First-principles data

With r2SCAN, we obtain for Er2Rh3Si [R-3m, No. 166] a volume of 16.8 Å³/atom. In experiments on FeO2H (Cmc21), the volume is 9.32 Å³/atom (diffraction). With r2SCAN+rVV10, we obtain for ferric oxyhydroxide [P63/mmc, No. 194] a volume of 8.8 Å³/atom. With r2SCAN, we obtain for NaReN2 [R-3m, No. 166] a volume of 10.8 Å³/atom. With r2SCAN+rVV10, we obtain for Mg3W2Cl12 [P-31m, No. 162] a volume of 23.2 Å³/atom. Experimentally, BiAlBr6 (P-1) has a volume of 33.22 Å³/atom (diffraction). With r2SCAN+rVV10, we obtain for BiAlBr6 [P-1] a volume of 32.5 Å³/atom. With r2SCAN, we obtain for TiHgB [P63/mmc, No. 194] a volume of 14.2 Å³/atom. Calculations on AcAuTe [Pnma, No. 62] with r2SCAN yield a volume of 31.9 Å³/atom. Calculations on Sr5Co2Fe2O11 [I4/mmm, No. 139] with r2SCAN yield a volume of 13.2 Å³/atom.